DFT results

[r²SCAN] Al3GaAsSb3 (P3m1) (remark: without LO-TO splitting): highest zone-center phonon = 356 cm-1
[r²SCAN] AgPdLuMg (F-43m): volume = 19.1 Å³/atom
[Stillinger-Weber (force field)] HgCd2S3 (P3m1): volume = 24.9 Å³/atom
[r2SCAN+D3(BJ)-ATM] MnP-type PtGe (Pnma), (001) in-plane biaxial strain of +3%: theoretical band gap = 0.00 eV [measured: unstrained PtGe (Pnma): band gap = 0 eV (a metal, no gap)]